Calculated properties

formula & symmetry & case & method & remark & result & experiment \\
\hline
the reaction CHCC* → CH* + C2* on Co/Si-terminated CoSi(100) & - & - & optB88-vdW//rev-vdW-DF2 & the same calculation in rev-vdW-DF2 missed its lab check & barrier height from the adsorbed reactant to the transition state 1.65 eV & - \\
hydroxylated α-quartz SiO₂(0001) (9.7 geminal OH/nm²) & - & C atom (in C12H33HfN4; bonded to 3 H and N; 1.6 Å above the adsorbate-free surface's top heavy atom; one of 2 alike) of reacted Hf(NEtMe)4 (turned into C12H33HfN4 (with H from the slab, on O)), surface coverage 0.70 nm⁻² & HSE06 ΔSCF on r²SCAN+rVV10 geometries & its lab check passed, but had no case like this; other products may be lower & C 1s binding energy (referenced to the vacuum level of the adsorbate-free surface, calibrated to one measured line) 290.17 eV & - \\
amorphous multicomponent oxide with In, Ga and Zn cations in a mole ratio of 2:1:3 & - & In atom (bonded to 6 O; 3.62 Å from the defect) at an O vacancy (charge 0; the missing O was bonded to 1 In and 2 Zn; nearest metals In at 1.2 Å, Zn at 2.3 Å, Zn at 2.4 Å, In at 3.0 Å and Zn at 3.1 Å) & HSE06 on r²SCAN geometries & such values missed their lab check, which had only other elements; a learned potential made the glass; includes a lasting rearrangement of the glass & ¹¹⁵In NMR quadrupolar coupling parameter C_Q -244 MHz & - \\
clean NiSi(010) surface (indexed in Pnma with b as the shortest axis) & - & Ni atom (bonded to 8 C) of intact adsorbed NiCp2, surface coverage 0.89 nm⁻² & PBEsol ΔSCF on r²SCAN+rVV10 geometries & its lab check passed, but had no case like this; the thin slab distorts; the surface is metastable, as it has a lower form; partly dissociated, with a bond stretched by over 18%; a charge-transfer final state, so the main line may lie higher; less sure for a transition metal in a compound & XPS chemical shift of Ni 2p3/2 from the substrate component -0.46 eV & - \\
wurtzite GaN with Ca on 8.33% of the cation sites and Zr on 8.33% of the cation sites & - & stress-free, one quasi-random Ga40Ca4Zr4N48 cell & r²SCAN+rVV10 & not checked against measurements & a 3.266 Å; lattice parameter c 5.227 Å & - \\
zinc blende Al0.83Sc0.17N with compensating vacancies on 4.17% of the cation sites and compensating vacancies on 4.17% of the N sites & - & stress-free, one quasi-random Al38Sc8N46 cell & HSE06 on r²SCAN+rVV10 geometries & this method missed its lab check & calculated band gap (counting any defect levels) 1.90 eV & - \\
amorphous Al2O3 with 7.2 OH per nm² & - & reaction [C5HF6O2]* + MoCl5 → Cl* + [C5HF6O2]MoCl4* at a full inhibitor layer of hexafluoroacetylacetone (enol) (bound by Hhfac + OH* → C5HO2F6* + H2O; 2.7 per nm²), 1.11 nm² cell & r²SCAN+rVV10 & not checked against measurements; from a constrained structure, not a true saddle; one patch of a glass that a learned potential made; the slab has a lower form & energy of the transition state with respect to the separated reactants 3.03 eV; activation barrier relative to the adsorbed state 3.52 eV & - \\
CSL Σ=3 asymmetric tilt boundary in fcc Al, with (775̄) of one grain facing (1̄ 1̄ 11) of the other and a common [11̄0] tilt axis & - & - & r2SCAN & this method missed its lab check & grain boundary formation energy 0.5 J/m2; area-normalised excess volume 0.29 Å & - \\
rhombohedral AlLaO₃ & - & Hᵢ–V_{Al} pair, most stable configuration of each charge state & HSE06 & rough, as the host's stress is far from linear; it may have changed its form; not checked against measurements & E_form(ε_biax = -2%) − E_form(ε_biax = 0), (001) plane, q = -2, EF = EV 119 meV & - \\
a-In₂O₃ & - & O atom (neighbours In at 2.04 Å (which has 5 O), In at 2.06 Å (6 O), In at 2.06 Å (5 O)), non-defective cell, melt-quench realization 2, spectrum broadened by 1 eV, photon energies calibrated using the experimental ZnO peak & r²SCAN with half a core hole & not checked against measurements; a learned potential made the glass & O K-edge absorption cross section at the 1st of 2 peaks 0.68 Mb; O K-edge XANES peak height (absolute cross section, 2nd of 2 peaks) 1.13 Mb & - \\
anatase TiO2 with 1 Hf for Ti in 8 formula units & - & stress-free, space group P-42m, the ideal anatase cell's axes a ≤ b & r²SCAN+rVV10 & this method missed its lab check & frequency of the a-polarised soft phonon 100 1/cm; soft-mode wavenumber along b 100 1/cm; soft-mode frequency (E ∥ c) 307 1/cm; fraction of the a-axis ionic permittivity due to the soft mode 0.29; ratio of the soft-mode dielectric strength to the ionic permittivity along b 0.29; relative weight of the soft mode in the phonon part of the permittivity (E ∥ c) 0.41 & - \\
bare Mo(110) & - & reaction AlHMe2 → AlMe2* + H* (dissociative adsorption), 1.12 nm² cell & r²SCAN+rVV10 & not checked against measurements & adsorption energy prior to reaction, negative for binding -2.87 eV; reaction energy from separated reactants to product -2.92 eV & - \\
CsCl-type RuSc & - & - & RPBE & - & lattice constant a 3.2384 Å & a = 3.203 Å (diffraction) \\
4-layer WSe₂ with AbA BcB CaC AbA stacking & - & planes listed from the bottom, A/B/C for anions, doped via symmetric top and back gates, Fermi-Dirac smearing of 300 K, atomic coordinates frozen & LDA & not checked against measurements & carrier fraction in layer 3 (counted from the bottom) at 1×10¹³ cm⁻² electron doping 0.24; carrier fraction in layer 4 (counted from the bottom) at 1×10¹³ cm⁻² electron doping 0.08; carrier fraction in layer 1 (counted from the bottom) at 3×10¹³ cm⁻² electron doping 0.31; carrier fraction in layer 2 (counted from the bottom) at 3×10¹³ cm⁻² electron doping 0.33; carrier fraction in layer 3 (counted from the bottom) at 3×10¹³ cm⁻² electron doping 0.24; carrier fraction in layer 4 (counted from the bottom) at 3×10¹³ cm⁻² electron doping 0.12 & - \\
Si & Fd-3m & As on Si's site at the coherent twin boundary on (111), charge +1, relative to its site in the bulk & r²SCAN (VASP) & not checked against measurements & site energy ΔE in a hexagonal (ABA) stacking environment, 1.2 Å from the central plane of the planar defect -0.018 eV; segregation energy in a cubic-stacked layer 2.0 Å from the fault centre 0.012 eV; segregation energy in a cubic-stacked layer 4.3 Å from the fault centre 0.007 eV; segregation energy in a cubic-stacked layer 5.1 Å from the fault centre -0.003 eV; segregation energy in a cubic-stacked layer 7.5 Å from the fault centre 0.001 eV & - \\
bare TiN(100) & - & RuO4 adsorbed on a full inhibitor layer of butylphosphonic acid (bound by BuPO3H2 → PC4H10O3* + ½ H2; 5.6 per nm²), less one molecule per cell,, 1.78 nm² cell & optB88-vdW//r²SCAN+rVV10 & not checked against measurements; its electronic state is in doubt; the adsorbed precursor is ionized, so this holds only at about one per cell & adsorption energy for molecular (undissociated) adsorption, negative if favourable -1.36 eV & - \\
amorphous InGaZnO₄ with a surface OH density of 6.9 nm⁻² & - & C atom (in C8H25N4Sn; bonded to 3 H and N; one of 8 alike) of reacted Sn(NMe2)4 (turned into C8H25N4Sn (with H from the slab, on Ga and O)), surface coverage 0.86 nm⁻² & PBEsol ΔSCF on r²SCAN+rVV10 geometries & its lab check passed, but had no case like this; one small patch, and a learned potential made the glass; the surface is metastable, as it has a lower form; other products may be lower & C 1s binding energy (referenced to the vacuum level of the adsorbate-free surface, calibrated to one measured line) 290.66 eV & - \\
free-standing (011) slab of polar orthorhombic (Pca21) HfO₂ with 8 cation layers & - & polar axis [001], O → N on the + face and O → F on the − face, 1 each per 37 Å² & r²SCAN+rVV10 & not checked against measurements & percentage change from bulk in the separation of cation layers 7 and 8 (labelled from the positively polarised face) -9.7 % & - \\
a free-standing (001) film of 6 cation layers cut from polar orthorhombic (Pca21) ZrO2 & - & polar axis c, 1×2 cell, with 2 × (OH⁻ added on the positive face and H⁺ added on the negative face), doped with 2 N for O and 1 O vacancy per 53 Å² cell, dopants in the outermost cation layer at the polarization's negative face & PBEsol on r²SCAN+rVV10 geometries & the same calculation in r2SCAN+rVV10 missed its lab check; the doped film is only metastable with the dopants in the middle & segregation energy relative to the middle of the film (negative if favorable) -1.031 eV per N & - \\
P-doped (112̄3)[11̄00] symmetric tilt GB in hcp Ru & - & A = 0.83 nm² per solute & RPBE & the same calculation in r2SCAN missed its lab check & minimum segregation energy over all sites, relative to a substitutional site in bulk Ru (negative if bound) -1.61 eV & - \\
Si-O cleavage by aqueous HF/HCl in a Si(OSiH₃)F₂-OSiH₃ cluster representing SiO₂ & - & extra explicit H2O: 3, etchant: 1 mol/L, preassociated, mechanism: associative & ωB97M-V/SMD//B3LYP-D4 & this method missed its lab check & product complex (PC) electronic energy relative to infinitely separated reactants -36.7 kJ/mol & - \\
gas-phase ion-pair formation e⁻ + RhCp(NMe3) → Rh(NMe3)⁺ + Cp⁻ + e⁻ & - & - & B2GP-PLYP-D3(BJ)//ωB97X-D3(BJ) & not checked against measurements; a ground state's spin is unsure & minimum energy thermochemically required for the reaction at 0 K 7.38 eV & - \\
tantalum nitride Ta₂N & P3̄1m, no. 162 & Clᵢ center, additional low-energy Cl_i geometry, neighbours Ta ×6 and N ×8, nearest pristine-lattice Ta site at 2.16 Å & r2SCAN & - & Bader charge on Cl -0.91 e; QTAIM atomic basin volume of Cl 13.8 Å3 & - \\
amorphous In-Ga-O with In:Ga = 1:1 & - & O atom (neighbours Ga at 1.92 Å (which has 4 O), Ga at 2.09 Å (5 O), In at 2.25 Å (6 O), In at 2.28 Å (6 O)), non-defective cell, melt-quench realization 1, spectrum broadened by 1 eV, photon energies calibrated using the experimental ZnO peak & LAK with a full core hole on r²SCAN geometries & such values missed their lab check; a learned potential made the glass & O K-edge absorption onset at a cross section of 0.25 Mb 532.48 eV; O K-edge XAS intensity-weighted average energy (IWAE, 528–548 eV) 538.24 eV; E_peak (O K-edge XAS, peak 1 of 3) 533.9 eV; O K-edge NEXAFS peak energy (2nd peak out of 3) 537.3 eV; energy position of peak 3 of 3 in the O K-edge absorption spectrum 539.2 eV & - \\